First-principles data

We ran LDA on a Zr₆CuAs₂(101̄0) slab (P6̄2m) (6.4 Å thick film) and found that its DOS within ~0.2 eV of E_F is 1.529 states/eV per atom.
We ran r2SCAN on a hexagonal Laves phase TaV₂(101̄0) slab (4.4 Å thick film) and found that its DOS within ~0.2 eV of E_F is 1.428 states/eV per atom.
Experiment gives SrNbO3 (Pnma) a volume of 13.07 Å³/atom (diffraction). We ran r2SCAN+rVV10 on SrNbO3 (Pnma) and found that its volume per atom is 13.0 A^3/atom.
We ran MGGAC on a RuRh₅Al₆(001) slab (Immm) (18.9 Å thick film) and found that its work function φ is 4.80 eV.
When a silver atom occupying an indium lattice site (5-fold site) in Ba₂Mg₄In₃Ga (C222) (sublattice concentration 1/9) is calculated with SevenNet-0 (machine-learned potential), the substitution energy E_sub is 0.18 eV.
We ran PBEsol on Ga₂GeSe (I4̄2d) and found that its elastic stiffness constant C44 is 39.86 GPa, its ν_VRH is 0.273, its longitudinal wave speed c_L in a polycrystal is 4.460 km s⁻¹, its isotropic aggregate V_S is 2.491 km s⁻¹ and its elastic-constant Debye temperature T_D is 286.8 K.
We ran PBEsol on an Ag₂Zn₂TeO₆(010) slab (C2/m) (13.8 Å thick film) and found that its surface energy γ is 0.60 J/m2.
We ran r2SCAN on an AgCu₇(110) slab (P4/mmm) (7.4 Å thick film) and found that its work function φ is 4.46 eV.
We ran mBEEF on an In₂GaP₂Sb(010) slab (Imm2) (6.3 Å thick film) and found that its electron affinity χ is 4.37 eV.
When Ag substituting for Na in NaH3PNO3 (P63) (1 in 6) is calculated with r2SCAN, the substitution energy E_sub is 3.59 eV.
When Si substituting for P (next to 1 B) in Ga2B3P5 (Imm2) (1 in 15) is calculated with HSE06 (remark: doubtful: it includes the strain energy of another functional's geometry), the substitution energy E_sub is 1.61 eV.
When a strontium atom occupying a barium lattice site in barium carbide (C2/c) (sublattice concentration 1/8) is calculated with vdW-DF-cx (remark: doubtful: it includes the strain energy of another functional's geometry), the substitution energy E_sub is -0.10 eV.